Simulation summary

We ran DFT (r2SCAN) on a substitutional antimony impurity at the palladium site (site 2 of 2) in TiAl3-type Pd3In (I4/mmm) (4.17% Sb-doped) and found that its cell length a is 4.057 angstrom, its unit-cell edge length c is 7.900 angstrom, its mean distance between the dopant and its 12 nearest neighbours is 2.875 angstrom and its relative change in volume per atom is 1.660 %. When Na substituting for Pb in rock-salt PbSe (Fm-3m) (12.5% Na) is calculated with DFT (r2SCAN), the cell length a is 6.116 angstrom, the mean distance between the dopant and its 6 nearest neighbours is 3.034 angstrom and the relative change in volume per atom is -2.964 %. When a substitutional phosphorus impurity at the selenium site in TlAuSe (C2/m) (substitution level 1/12) is calculated with DFT (r2SCAN), the cell length a is 10.67 angstrom, the unit-cell edge length b is 6.804 angstrom, the unit-cell edge length c is 5.486 angstrom, the mean distance between the dopant and its 2 nearest neighbours is 2.308 angstrom and the relative change in volume per atom is -0.621 %. When Pb2Si (Fm-3m) is calculated with DFT (r2SCAN), the cell length a is 7.085 angstrom, the ρ is 8.265 g cm⁻³, the mean distance to the closest neighbouring atom is 3.068 angstrom and the average bond length from Pb to its 4 closest atoms is 3.068 angstrom. When a substitutional oxygen impurity at the sulfur site (next to 5 Ag) in Ba2LaAg5S6 (C2/m) (substitution level 1/12) is calculated with DFT (r2SCAN), the cell length a is 13.93 angstrom, the unit-cell edge length b is 4.239 angstrom, the unit-cell edge length c is 11.31 angstrom and the relative change in volume per atom is -1.057 %. When Se substituting for S (site 2 of 2) in HfZr3S6 (C2/m) (1 in 18) is calculated with DFT (r2SCAN), the cell length a is 6.271 angstrom, the unit-cell edge length b is 10.90 angstrom, the unit-cell edge length c is 6.332 angstrom, the mean distance between the dopant and its 4 nearest neighbours is 2.708 angstrom and the relative change in volume per atom is 0.960 %. When Sc2HfIn (P4/mmm) is calculated with DFT (r2SCAN), the cell length a is 3.292 angstrom, the unit-cell edge length c is 8.410 angstrom, the ρ is 6.983 g cm⁻³, the mean distance to the closest neighbouring atom is 3.121 angstrom and the minimum nearest-neighbour distance is 3.106 angstrom. When BaGe7P12 (R-3) is calculated with DFT (r2SCAN), the cell length a is 12.72 angstrom, the unit-cell edge length c is 9.339 angstrom, the ρ is 3.875 g cm⁻³, the mean distance to the closest neighbouring atom is 2.306 angstrom and the average bond length from P to its 3 closest atoms is 2.319 angstrom. In the lab, it shows a = 12.631 Å (powder X-ray diffraction).